- germanium dioxide (GeO$_2$) (Pnma, orthorhombic), gallium substituting for germanium ($\mathrm{Ga_{Ge}}$), 1 in 8: HSE calculated widest gap near the Fermi level 3.890 eV, calculated gap between filled and empty levels 0.380 eV, net spin moment of the cell 1 μB, largest spin moment on one atom 0.624 μB [experiment: undoped GeO2 (rutile, P42/mnm): optical gap 5.35 eV (direct-allowed transition)]
- ScGaAlN3 (P3m1), Hf substituting for Sc, 1 in 4: GGA-PBEsol calculated widest gap near the Fermi level 1.138 eV, calculated gap between filled and empty levels 0.000 eV
- Ga$_5$Al$_2$As$_2$Sb$_5$ (P1, triclinic), phosphorus substituting for antimony ($\mathrm{P_{Sb}}$) (site 1 of 5), 1 in 10: EV93 calculated widest gap near the Fermi level 0.464 eV, calculated gap between filled and empty levels 0.464 eV
- InGaSeTe (P3m1, trigonal), neutral gallium-on-indium antisite defect ($\mathrm{Ga_{In}}$) (site 3 of 3), 36-atom cell: HSE06+D3(BJ) calculated widest gap near the Fermi level 0.625 eV, calculated gap between filled and empty levels 0.625 eV
- YScInN3 (P2/m): DFT-LDA calculated widest gap near the Fermi level 0.994 eV, calculated gap between filled and empty levels 0.994 eV
- reidite (zirconium silicate), platinum substituting for silicon ($\mathrm{Pt_{Si}}$), 1 in 8: GGA-PBEsol calculated widest gap near the Fermi level 1.697 eV, calculated gap between filled and empty levels 1.697 eV [experiment: undoped ZrSiO4 (amorphous): band gap 6.0 eV]
- cotunnite hafnium oxide, lead substituting for hafnium ($\mathrm{Pb_{Hf}}$), 1 in 8: DD-PBE0 calculated widest gap near the Fermi level 3.141 eV, calculated gap between filled and empty levels 3.141 eV [experiment: HfO2 (phase not stated): band gap 6.0 eV (gate dielectric)]
- KB$_2$TaO$_6$ (Pmn2$_1$, orthorhombic), neutral vacancy on the oxygen sublattice ($\mathrm{V_{O}}$) (site 3 of 4), 40-atom cell: r²SCAN calculated widest gap near the Fermi level 2.517 eV, calculated gap between filled and empty levels 2.517 eV
- Pd$_3$NiS$_4$ (P4$_2$/m, tetragonal): r2SCAN+rVV10 calculated widest gap near the Fermi level 0.269 eV, calculated gap between filled and empty levels 0.269 eV
- Ca$_4$SnTe$_5$ (I4/mmm, tetragonal), strontium substituting for calcium ($\mathrm{Sr_{Ca}}$) (site 1 of 2), 5% Sr: r²SCAN calculated widest gap near the Fermi level 0.907 eV, calculated gap between filled and empty levels 0.907 eV
- SrHgO$_2$ (R$\bar{3}$m, rhombohedral): HSE calculated widest gap near the Fermi level 3.901 eV, calculated gap between filled and empty levels 3.901 eV
- PbSe3 (Pnma), neutral Pb vacancy, 32-atom cell: SCAN+rVV10 calculated widest gap near the Fermi level 0.202 eV, calculated gap between filled and empty levels 0.000 eV
- InGa$_4$AsSb$_4$ (Cm, monoclinic): HSE (remark: doubtful) calculated widest gap near the Fermi level 0.466 eV
- Cd$_2$Hg$_2$SeTe$_3$ (P$\bar{4}$m2, tetragonal): CAM-B3LYP calculated widest gap near the Fermi level 2.699 eV, calculated gap between filled and empty levels 2.699 eV
- InGa4As5 (I-4m2): r²SCAN calculated widest gap near the Fermi level 0.643 eV, calculated gap between filled and empty levels 0.643 eV [experiment: Ga0.8In0.2As (alloy, F-43m): band gap 1.13 eV (film, 300 K, direct, epitaxial single crystal on (100) GaAs, n = 1e17 to 1e18 cm-3, electroreflectance)]
- GaAl$_2$As$_2$Sb (P1, triclinic), zinc substituting for gallium ($\mathrm{Zn_{Ga}}$) (next to 3 As and 1 Sb), 1 in 4: HSE calculated widest gap near the Fermi level 1.010 eV, calculated gap between filled and empty levels 0.000 eV
- lithium hexafluorogermanate (Li$_2$GeF$_6$) (P4$_2$/mnm, tetragonal), lead substituting for lithium ($\mathrm{Pb_{Li}}$), 1 in 8: DD-RSH-CAM (remark: doubtful) calculated widest gap near the Fermi level 5.492 eV
- SnGe$_2$Si$_3$N$_8$ (Imm2, orthorhombic), neutral vacancy on the nitrogen sublattice ($\mathrm{V_{N}}$) (next to 2 Ge and 2 Si), 28-atom cell: r²SCAN (remark: doubtful) calculated widest gap near the Fermi level 0.351 eV
- LiZn$_2$GaSe$_4$ (I$\bar{4}$2m, tetragonal): GGA-PBEsol calculated widest gap near the Fermi level 1.639 eV, calculated gap between filled and empty levels 1.639 eV
- NbOBrI$_2$ (C2, monoclinic): DD-r2SCANH calculated widest gap near the Fermi level 2.243 eV, calculated gap between filled and empty levels 2.243 eV
- Sc2Zn2O5 (R3m), Y substituting for Sc (5-fold site), 1 in 8: DFT-LDA calculated widest gap near the Fermi level 2.262 eV, calculated gap between filled and empty levels 2.262 eV
- KBaHgSb (F$\bar{4}$3m, cubic): GGA-PBEsol calculated widest gap near the Fermi level 0.779 eV, calculated gap between filled and empty levels 0.779 eV
- CuBiO$_2$ (P$\bar{1}$, triclinic), zinc substituting for copper ($\mathrm{Zn_{Cu}}$) (site 2 of 2), 1 in 6: HSE calculated widest gap near the Fermi level 1.809 eV, calculated gap between filled and empty levels 0.000 eV
- ordered AlAs$_{0.4}$Sb$_{0.6}$ (Cm, monoclinic): HSE calculated widest gap near the Fermi level 1.377 eV, calculated gap between filled and empty levels 1.377 eV
- MgCdZn2O4 (Cmmm): DD-r2SCANH calculated widest gap near the Fermi level 3.483 eV, calculated gap between filled and empty levels 3.483 eV
- PtS2, neutral S vacancy in a sheet, 36-atom cell: GFN1-xTB (tight binding) calculated widest gap near the Fermi level 0.811 eV, calculated gap between filled and empty levels 0.811 eV
- MgHg2Zn2Se5 (I-4m2), Cd substituting for Mg, 1 in 5: DD-PBE0 calculated widest gap near the Fermi level 1.208 eV, calculated gap between filled and empty levels 1.208 eV
- Ag2Te3Mo3O16 (C2), neutral O vacancy (site 4 of 8), 24-atom cell: HSE calculated widest gap near the Fermi level 2.221 eV, calculated gap between filled and empty levels 2.221 eV [experiment: undoped Ag2Te3Mo3O16 (C2): band gap 2.85 eV]
- Sr$_2$MoO$_5$ (C2/m, monoclinic), vanadium substituting for molybdenum, 1 in 4: SCAN calculated widest gap near the Fermi level 2.922 eV, calculated gap between filled and empty levels 0.000 eV
- Rb2PdO2 (Immm), N substituting for O, 1 in 14: HSE calculated widest gap near the Fermi level 2.140 eV, calculated gap between filled and empty levels 2.140 eV, net spin moment of the cell 1 μB, largest spin moment on one atom 0.593 μB
- MgCdGe$_2$P$_4$ (I$\bar{4}$, tetragonal): HISS calculated widest gap near the Fermi level 2.410 eV, calculated gap between filled and empty levels 2.410 eV
- InGaPSb (Cm), Al substituting for In (next to 1 P and 3 Sb), 1 in 9: HSE calculated widest gap near the Fermi level 0.543 eV, calculated gap between filled and empty levels 0.543 eV